Calculated properties

Task: estimate the PBEsol result for cubic sodium monosulfide ((001) in-plane biaxial strain of +1%).
Answer: mean atomic volume 23.2 Å^3/atom
When unstrained Na2S (Fm-3m) is measured, the volume is 23.39 Å³/atom (diffraction).

Task: estimate the PET-OMat-S (machine-learned potential) result for GaB2N2P (P3m1).
Answer: bulk modulus B 181 GPa

Task: estimate the PET-OMAD-S (machine-learned potential) result for cubic diamond (carbon) (remark: without LO-TO splitting).
Answer: ω_max(Γ) 1272 cm⁻¹
Experimentally, it has a highest zone-centre phonon of 1332 cm⁻¹ (diamond, single crystal, T2g, Raman).

Task: estimate the HSE06 result for tetragonal perovskite lead(II) titanate (pressure: 4 GPa).
Answer: computed VBM–CBM gap 2.78 eV